Calculated properties

Within DFT (r2SCAN), Mg₂TiB₆ in P6/mmm, #191 is found to have a volume of 9.2 Å³ per atom. Within DFT (PBEsol), Zr₂Nb₂In in P4/nmm, #129 is found to have a volume of 20.1 Å³ per atom. Within r2SCAN+rVV10, W₂TeSeS₂ in Pm, #6 is found to have a volume of 21.0 Å³ per atom. ScTaB₄ in P6/mmm, #191 was studied in DFT (r2SCAN), where its volume equals 9.4 Å³ per atom. Within DFT (r2SCAN), Fe2GeS4 in Pnma is found to have a volume of 18.7 Å³ per atom. gallium nitride in R3m, #160 was studied in DFT (r2SCAN), where its volume equals 11.4 Å³ per atom. In experiments on GaN (P63mc), the volume is 11.52 Å³/atom (diffraction). Pd₃Bi₂ in P-6m2, #187 was studied in DFT-LDA, where its volume equals 19.8 Å³ per atom. trifluorosulfonium tetrafluoroborate in P2₁3, #198 was studied in rev-vdW-DF2, where its volume equals 19.2 Å³ per atom. Experimentally, (SF3)(BF4) (Pnma) has a volume of 13.77 Å³/atom (diffraction). Within rev-vdW-DF2, KWN₂ in P4/nmm, #129 is found to have a volume of 16.2 Å³ per atom. LiCm₇O₁₂ in R-3, #148 was studied in DFT (r2SCAN), where its volume equals 14.6 Å³ per atom. Within r2SCAN+U, 3R-CuRhO₂ is found to have a volume of 11.7 Å³ per atom. Experimentally, it has a volume of 11.71 Å³/atom (diffraction). CuTaO₃ in R-3c, #167 was studied in r2SCAN+U, where its volume equals 11.1 Å³ per atom. YAg in Pm-3m, #221 (non-spin-polarized) was studied in DFT (r2SCAN), where its volume equals 23.8 Å³ per atom. Experimentally, YAg (Pm-3m) has a volume of 23.52 Å³/atom (diffraction). CuHgZnGaTe₄ in I-4, #82 was studied in DFT (r2SCAN), where its volume equals 29.5 Å³ per atom. Within r2SCAN+rVV10, Sr₂LaO₃ in R-3m, #166 is found to have a volume of 19.4 Å³ per atom. Ca₇Si₁₆O₃₉ in P-3, #147 was studied in DFT (r2SCAN), where its volume equals 15.3 Å³ per atom. MgAl4Ti5N10 in P3m1 was studied in DFT (r2SCAN), where its volume equals 9.9 Å³ per atom. Within DFT (r2SCAN), NiCu4Be7 in R-3m is found to have a volume of 9.2 Å³ per atom. Within r2SCAN+rVV10, HgIn in P4/mmm, #123 is found to have a volume of 24.6 Å³ per atom. In experiments on HgIn (R-3m), the volume is 24.12 Å³/atom (diffraction). GeS₂F₁₂ in Pnnm, #58 was studied in optB86b-vdW, where its volume equals 14.1 Å³ per atom. Cu5Ga2Al3O10 in R-3m was studied in DFT (r2SCAN), where its volume equals 10.3 Å³ per atom. Within HSEsol, Al₄SnTe₄ in Pa-3, #205 is found to have a volume of 29.2 Å³ per atom. Within DFT (r2SCAN), MgZnS₂ in I-42d, #122 is found to have a volume of 21.1 Å³ per atom. Within DFT (r2SCAN), Ti₄VC₄ in C2/m, #12 is found to have a volume of 10.9 Å³ per atom.